DFT results

Mg₂AgAlTe₄ (space group #121), -1.5% biaxial strain in the (100) plane by vdW-DF-cx -> calculated minimum direct band gap 1.888 eV
SrPbMo₂O₈ (space group #82), +0.8% uniaxial strain along [001] by DFT-r2SCAN -> calculated minimum direct band gap 3.672 eV
Al₂InAs₃ (space group #36), -1.5% uniaxial strain along [001] by sX-LDA -> calculated minimum direct band gap 1.627 eV
rubidium(I) oxide (space group #225), on the lattice of K2O by sX-LDA -> calculated minimum direct band gap 3.630 eV
silicon(IV) oxide (space group #14), -1.5% biaxial strain in the (100) plane by rev-vdW-DF2 -> calculated minimum direct band gap 6.290 eV [experimental value: unstrained SiO2 (P42/mnm): optical gap = 8.75 eV (single crystal, 290 K, optical absorption threshold)]
Ag₂ScAlS₂Te₂ (space group #5), on the lattice of Ag2AlGaS2Te2 by TASK -> calculated minimum direct band gap 2.333 eV
BT2 (space group #62), +1.5% biaxial strain in the (100) plane by evGW@r2SCAN -> calculated minimum direct band gap 5.762 eV
matlockite-type PbFBr by rVV10 -> calculated minimum direct band gap 2.436 eV
Sb2Se2Te (space group R-3m), at 1 GPa by r2SCAN+D3(BJ) -> calculated minimum direct band gap 0.471 eV
C6H12N2S4 (space group P-1) by MN15 -> calculated minimum direct band gap 3.282 eV, median photon energy of the optical transitions 9.590 eV
Ba₃Mg₄Zn₂Sb₆ (space group #157), -0.8% uniaxial strain along [11-20] by DFT-PBEsol -> calculated minimum direct band gap 0.607 eV
Pb₃GeS₂SeTe (space group #107) by DFT-HSE06 -> calculated minimum direct band gap 0.529 eV
trilithium vanadate (space group #12) by DFT-HSE06 -> calculated minimum direct band gap 2.243 eV [experimental value: Li3VO4 (Pmn21): optical gap = 3.87 eV (single crystal, UV-visible transmission edge)]
SrCaMg₄Al₄N₈ (space group #1), +2.25% biaxial strain in the (001) plane, other dimensions held by DFT-HSE06 -> calculated minimum direct band gap 3.429 eV, E(ε) − E(0) 11.63 meV atom⁻¹, average of the two in-plane principal stresses (tension taken as positive) 6.669 GPa
ScGeBiTe4, sheet by DFT-HSE06 -> calculated minimum direct band gap 1.276 eV, harmonic mean of the directional hole effective masses 0.392 m_e
zinc-blende CdSe (space group F-43m), +2.25% uniaxial strain along [111] by DFT-HSE06 -> calculated minimum direct band gap 1.416 eV, harmonic mean of the directional hole effective masses 0.269 m_e, E(ε) − E(0) 2.738 meV atom⁻¹, uniaxial stress σ (positive in tension) 1.421 GPa [experimental value: unstrained CdSe (P63mc): hole mass = 0.6 m_e (density-of-states); unstrained CdSe (cubic, F-43m): band gap = 1.77 eV (0 K value)]